Ba2LaAsO6 (space group C2/m) was studied in DFT (PBEsol), where its frequency of the lowest Γ-point optical mode (negative values denote imaginary frequencies) equals 31.56 cm-1, its direction-averaged optical dielectric constant equals 4.588 and its polarization-averaged long-wavelength refractive index equals 2.142.
Within PET-OMat-S (machine-learned potential), YLaRbKTe4 (space group P2/m, monoclinic) (+0.8% (001) biaxial strain) is found to have a frequency of the lowest Γ-point optical mode (negative values denote imaginary frequencies) of 44.16 cm-1.
GaLa3O (space group P4/mmm, tetragonal) was studied in DFT (PBEsol), where its elastic stiffness coefficient c33 equals 54.52 GPa, its elastic stiffness coefficient c44 equals 43.77 GPa, its orientationally averaged unscreened plasma frequency equals 4.309 eV, its unscreened plasma energy in the basal plane equals 4.706 eV, its Drude ħω_p (c-axis component) equals 3.377 eV and its ρ × λ (directional average) equals 12.21 10⁻¹⁶ Ω m².
kotulskite (PdTe) (space group P63/mmc, hexagonal) (+1.2% axial strain in the [1-100] direction) was studied in DFT-LDA, where its density of states within about 0.2 eV of the Fermi energy equals 0.497 states/eV per atom, its average vF equals 5.932 10⁵ m/s, its strain energy Es equals 0.589 meV atom⁻¹ and its stress along the uniaxial loading direction (positive for tension) equals 0.833 GPa.
Within SG4, La4Al4SeS (space group C2/m) is found to have a density of states within about 0.2 eV of the Fermi energy of 0.386 states/eV per atom.
Within vdW-DF3-opt1, Ga5Ti3 (space group Pmmm, orthorhombic) is found to have an E_f of -0.5 eV/atom.
Within r2SCAN meta-GGA, NbGaO4 (space group I-4m2, tetragonal) is found to have an atomic volume of 12 Å3/atom. When NbGaO4 (C2) is measured, the volume is 12.59 Å³/atom (diffraction).
Within LDA+SOC, ordered CdGe0.5Si0.5N2 (space group I-4, tetragonal) is found to have a calculated minimum direct energy gap of 1.705 eV.
Within r2SCAN meta-GGA, Zn2Ni3CdMg2 (space group Immm, orthorhombic) (remark: without LO-TO splitting) is found to have a highest Γ-point phonon frequency of 310 cm-1.
CuPtTiMg (space group F-43m, cubic) was studied in r2SCAN meta-GGA, where its room-temperature resistivity equals 39 micro-ohm cm.
Al4In2P5As (space group P3m1, trigonal) (keeping the Ga2Al4P5As lattice) was studied in DFT (PBEsol), where its frequency of the lowest Γ-point optical mode (negative values denote imaginary frequencies) equals 35.53 cm-1, its direction-averaged optical dielectric constant equals 9.046, its polarization-averaged long-wavelength refractive index equals 3.008 and its linear birefringence (e-ray index minus o-ray index) equals 0.035.
LuSc2InGaN5 (space group Imm2) was studied in HSE06 hybrid DFT, where its calculated energy gap equals 2.3 eV.
Within r2SCAN meta-GGA, BaSrAsI (space group R3m) (remark: without LO-TO splitting) is found to have a highest Γ-point phonon frequency of 148 cm-1.
Within HISS+SOC, HfNa2SO6 (space group R-3, rhombohedral) (remark: doubtful) is found to have an orientationally averaged effective hole mass (harmonic average) of 1.758 m₀.
ordered Ge0.5Si0.5C (space group P-4m2, tetragonal) (at 2.5 GPa) was studied in r2SCAN meta-GGA, where its length of lattice vector a equals 3.144 Å, its cell parameter along the c axis equals 4.439 Å, its theoretical density equals 4.719 g cm⁻³, its nearest-neighbor distance averaged over all atoms equals 1.907 Å, its minimum first-shell coordination distance d_min of Ge equals 1.961 Å and its longest Ge bond length in the first coordination shell equals 1.961 Å.
Ti2ScNaO6 (space group R3, rhombohedral) was studied in SG4 (remark: doubtful), where its electron effective mass m* equals 1.68 m₀.
Ba2Zn2SiGe (space group P-6m2) (on the lattice of Ba2Zn2SiSn) was studied in DFT (PBEsol), where its density of states within about 0.2 eV of the Fermi energy equals 0.251 states/eV per atom.
Cu4Mo (space group I4/m, tetragonal) was studied in vdW-DF2, where its calculated energy gap equals 0.0 eV.
Bi2Hf3 (space group R-3m, rhombohedral) was studied in DFT (PBEsol), where its compression modulus equals 86 GPa.
ordered Mg0.2Cd0.8O (space group I4/m, tetragonal) was studied in HSE06 hybrid DFT, where its calculated energy gap equals 1.3 eV.
MoNbVP3 (space group R3, rhombohedral) (+1.6% (0001) biaxial strain) was studied in SevenNet-0 (machine-learned potential), where its strain energy Es equals 3.901 meV atom⁻¹ and its mean biaxial stress (tension positive) equals 2.572 GPa.
YPt3B (space group P4mm) was studied in r2SCAN meta-GGA, where its E_f equals -1.0 eV/atom.
Within DFT (PBEsol), NbV3Ni8 (space group Immm) (remark: doubtful: it relaxed to a cell whose proportions differ from the given one's by over 8%) is found to have an atomic volume of 12 Å3/atom.
Within HSE06+BSE, VSr3PO8 (space group R3m, rhombohedral) (at 10 GPa) is found to have an exciton binding energy (lowest direct state) of 1.962 eV, an energy of the lowest optically active exciton of 4.366 eV and a 589 nm refractive index with excitonic contributions included of 1.917.
AlSbO4 (space group P2/c) was studied in DFT (PBEsol), where its E_f equals -2.1 eV/atom.
Within HSE06 hybrid DFT, Mo2Sn3Ge (space group Fmm2) (on the lattice of Mo2Sn3Pb) is found to have a density of states within about 0.2 eV of the Fermi energy of 0.254 states/eV per atom.
KLi2As (space group R-3m) (on the lattice of KLi2P) was studied in DFT (PBEsol), where its calculated energy gap equals 0.4 eV.
Within r2SCAN meta-GGA, Ti5Pd (space group Cmmm) (+2% uniaxial strain along [100]) is found to have a frequency of the lowest Γ-point optical mode (negative values denote imaginary frequencies) of 52.48 cm-1.
Within PBEsol+SOC, InCu2Mg3 (space group P4/mmm, tetragonal) (biaxially strained by +1.5% in the (001) plane, cell otherwise fixed) is found to have a calculated energy gap of 0.0 eV.
Ru3WTi4 (space group P4/mmm, tetragonal) was studied in vdW-DF3-opt2, where its density of states within about 0.2 eV of the Fermi energy equals 0.556 states/eV per atom.
Ag4Nb (space group I4/m, tetragonal) (-2% (001) biaxial strain) was studied in LAK, where its density of states within about 0.2 eV of the Fermi energy equals 0.806 states/eV per atom.
YHSe2 (space group P21/m, monoclinic) was studied in vdW-DF2, where its atomic volume equals 26 Å3/atom.